Q: What does GGA-PBEsol give for hexagonal Sc₂Co₃Fe (P6₃/mmc, No. 194)?
A: The lowest ω_opt(Γ) (< 0 if imaginary) is 110.2 1/cm.

Q: What does PBEsol+D3(BJ) give for C18H14O2S2 (P-1) (at 4 GPa)?
A: The calculated band gap is 0.52 eV.

Task: estimate the r²SCAN result for Cd6Se5Te (P-3m1).
Answer: ρ_calc 6.940 g/cm^3, mean nearest-neighbor separation 2.857 Å, cell length a 4.062 Å, lattice parameter c 20.04 Å and mean Cd-site bond distance (CN = 6) 2.880 Å

Task: estimate the HSE06 result for orthorhombic V₃Co₄Ge₂Si₂ (Immm, No. 71).
Answer: density of states within about 0.4 eV of the Fermi energy 0.444 states/eV per atom

Q: What does r2SCAN+D4 give for monoclinic C₁₈H₁₅NO₂ (P2₁, No. 4) (remark: doubtful: the cell isn't fully relaxed)?
A: The average volume per atom is 9.3 Å3/atom.
Experimentally, it has a volume of 9.53 Å³/atom (193 K, diffraction).

Task: estimate the PET-OMat-S (machine-learned potential) result for rhombohedral Fe₂NiB₃ (R32, No. 155) (remark: without LO-TO splitting).
Answer: top zone-centre optical mode 585 1/cm

Task: estimate the optB88-vdW result for Fe3GeTe2 (P63/mmc).
Answer: calculated band gap 0.00 eV

Task: estimate the HSE06 result for monoclinic ordered Ge₀.₇₅Si₀.₂₅ (P2₁/m, No. 11) ((001)-plane biaxial strain: -2%).
Answer: calculated direct band gap 0.374 eV

Task: estimate the SevenNet-l3i5 (machine-learned potential) result for orthorhombic PbLa₂O₄ (Cmcm, No. 63).
Answer: lowest ω_opt(Γ) (< 0 if imaginary) -66.12 1/cm

Q: What does MACE-MPA-0 (machine-learned potential) give for orthorhombic Ga₂BN₃ (Imm2, No. 44) (under 10 GPa) (remark: without LO-TO splitting)?
A: The top zone-centre optical mode is 896 1/cm.

Q: What does PET-OMAD-S (machine-learned potential) give for rhombohedral RbBrCl₂ (R-3m, No. 166)?
A: The average volume per atom is 29.8 Å3/atom.

Q: What does r²SCAN give for orthorhombic CsGeI₂Br (Pmmm, No. 47)?
A: The ρ_calc is 4.546 g/cm^3, the mean nearest-neighbor separation is 3.120 Å, the cell length a is 4.411 Å, the unit-cell parameter b is 5.479 Å, the lattice parameter c is 8.150 Å and the mean Ge-site bond distance (CN = 6) is 2.941 Å.